Calculated properties

| Formula | Space group | Case | experiment | Theory | Remark | Result |
|---|---|---|---|---|---|---|
| Cs<sub>2</sub>CrF<sub>6</sub> | Fm-3m, cubic | (110) face, film thickness 6.3 Å | - | r2SCAN+rVV10 | - | magnetic moment 0.2 μB per atom |
| TiRu<sub>6</sub>Al<sub>5</sub> | C2/m, monoclinic | In at the Al position (site 1 of 3), sublattice concentration 1/15 | - | HSE06 hybrid DFT | - | substitution energy 2.0 eV |
| YAu<sub>2</sub>Al<sub>3</sub> | P6/mmm, hexagonal | - | - | HSE12s | - | density of states within about 0.4 eV of the Fermi level 0.239 states/eV per atom |
| Ba<sub>3</sub>ScNb<sub>2</sub>O<sub>9</sub> | P-3m1, trigonal | neutral vacant Ba site (site 2 of 2), supercell of 45 atoms | - | r2SCAN+SOC | doubtful: the average over energy may be far from the value at the Fermi level itself, and can even change the other way | density of states within about 0.4 eV of the Fermi level 0.156 states/eV per atom |
| Ca4Ir | Pm-3m | Au substituting for Ir, 1 in 8 | - | r2SCAN meta-GGA | - | density of states within about 0.4 eV of the Fermi level 0.615 states/eV per atom |
| BaAgGa<sub>3</sub> | I4mm, tetragonal | neutral vacant Ba site, 25-atom host supercell, chemical potentials taken from the elemental phases | - | DFT (PBEsol) | doubtful | formation energy 3.5 eV |
| BeZn<sub>4</sub>Se<sub>3</sub>Te<sub>2</sub> | Imm2, orthorhombic | Ga at the Zn position (site 2 of 4), sublattice concentration 1/12 | - | DFT (PBEsol) | - | substitution energy 1.2 eV |
| Co<sub>4</sub>Ni<sub>3</sub> | P6<sub>3</sub>/m, hexagonal | (0001) face, film thickness 7.9 Å | - | HSEsol | - | density of states within about 0.2 eV of the Fermi level 0.261 states/eV per atom; spin polarisation near the Fermi level 2.03 %; largest spin moment on one atom 2.147 μB |
| Rb<sub>2</sub>TeSe<sub>2</sub> | Cmc2<sub>1</sub>, orthorhombic | - | - | MS0 | doubtful: it includes the strain energy of another functional's geometry | formation energy -0.9 eV per atom |
| BaPdO<sub>3</sub> | C2/m, monoclinic | - | - | DFT (PBEsol) | doubtful | hole mass (harmonic mean over directions) 2.256 m_e |
| InSb-IV | Cmcm, orthorhombic | Ag at the In position (site 2 of 2), sublattice concentration 1/12 | - | HSE06 hybrid DFT | - | density of states within about 0.4 eV of the Fermi level 0.311 states/eV per atom |
| ZrSnSe<sub>4</sub> | Pmn2<sub>1</sub>, orthorhombic | two-dimensional structure, 3 layers thick | - | r2SCAN meta-GGA | - | work function 6.1 eV |
| ordered Hf<sub>0.75</sub>Ti<sub>0.25</sub>N | P4/mmm, tetragonal | - | - | r2SCAN meta-GGA | - | lattice constant a 3.160 Å; lattice constant c 8.946 Å |
| Ta6WMo | I4/mmm | - | - | r2SCAN meta-GGA | - | lattice constant a 4.600 Å; lattice constant c 13.14 Å; density 16.31 g/cm³; mean distance to the nearest neighbour 2.805 Å; shortest distance between two atoms 2.789 Å |
| In<sub>2</sub>Ga<sub>4</sub>As<sub>5</sub>Sb | C2, monoclinic | neutral interstitial As, 24-atom host supercell, chemical potentials taken from the elemental phases | - | SOGGA | doubtful: it includes the strain energy of another functional's geometry | formation energy 2.2 eV |
| MoPt<sub>5</sub> | P-62m, hexagonal | (10-10) face, film thickness 12.4 Å | - | DFT (PBEsol) | - | density of states within about 0.2 eV of the Fermi level 1.109 states/eV per atom |
| MnPd | P4/mmm, tetragonal | - | volume = 14.84 Å³/atom (diffraction) | r2SCAN+rVV10 | not the ground state | volume 15 Å³ per atom |
| RbKMg<sub>2</sub>BiSb | Imm2, orthorhombic | - | - | r2SCAN meta-GGA | - | electron effective mass 0.13 electron masses |
| V<sub>3</sub>W<sub>5</sub> | P4/mmm, tetragonal | (110) face, film thickness 8.7 Å | - | DFT (PBEsol) | - | work function 4.9 eV |
| 4H-Ag | P6<sub>3</sub>/mmc, hexagonal | Ca substitutional (site 2 of 2), sublattice concentration 1/36 | - | HSE06 hybrid DFT | doubtful | substitution energy -0.6 eV |
| La<sub>2</sub>Zn<sub>2</sub>In | P4/mbm, tetragonal | (100) face, film thickness 14.4 Å | - | DFT (PBEsol) | - | density of states within about 0.2 eV of the Fermi level 0.843 states/eV per atom |
| LaYIn<sub>6</sub> | P-6m2, hexagonal | - | - | r2SCAN meta-GGA | - | lattice constant a 6.876 Å; lattice constant c 5.071 Å |
| Mg2MnGaN4 | Pmn21 | - | - | HISS | - | magnetic moment 0.2 μB per atom |
| Hf2MnCo3 | P63/mmc | Zr substituting for Hf, 1 in 12 | - | PBEsol+DMFT | not the ground state | largest lasting moment of a d shell in the paramagnet 1.823 μB; largest instantaneous moment of a d shell 2.631 μB |
| Cu2GaAlO4 | Pmma | neutral Ga vacancy, 32-atom cell | - | r2SCAN meta-GGA | - | net spin moment of the cell 3 μB; largest spin moment on one atom 0.268 μB |
| Sr<sub>2</sub>PdAuIn<sub>4</sub> | Amm2, orthorhombic | (010) face, film thickness 11.4 Å | - | r2SCAN meta-GGA | - | calculated band gap 0.0 eV |
| AuAsS<sub>4</sub> | P-1, triclinic | Ge at the As position, doped with 16.7% germanium | - | HSE06+D3(BJ) | doubtful | net spin moment of the cell 1 μB; largest spin moment on one atom 0.282 μB |
| Ba<sub>2</sub>Mg<sub>4</sub>SbAsBi<sub>2</sub> | Cm, monoclinic | - | - | PET-OMat-S (machine-learned potential) | - | formation energy -0.7 eV per atom |
| ordered Ge<sub>0.4</sub>Si<sub>0.6</sub>C | - | two-dimensional structure | - | DFT (PBEsol) | - | density of states within about 0.4 eV of the Fermi level 0.133 states/eV per atom |
| NaAgIn<sub>2</sub>Te<sub>4</sub> | I-42m, tetragonal | Cd at the In position, sublattice concentration 1/8 | - | HSE06 hybrid DFT | doubtful: it includes the strain energy of another functional's geometry | substitution energy 0.9 eV |
| Ga | Cmcm | (010) surface, 12.0 Å film | Ga (Cmce): mean surface energy = 0.77 J/m² (293 K) | TM | doubtful: it includes the strain energy of another functional's geometry | surface energy 0.9 J/m² |
| W2Se3Te | P1 | I substituting for Se (site 6 of 6), 1 in 12 | - | HSE06+D3(BJ) | - | calculated widest gap near the Fermi level 1.004 eV; calculated gap between filled and empty levels 0.000 eV |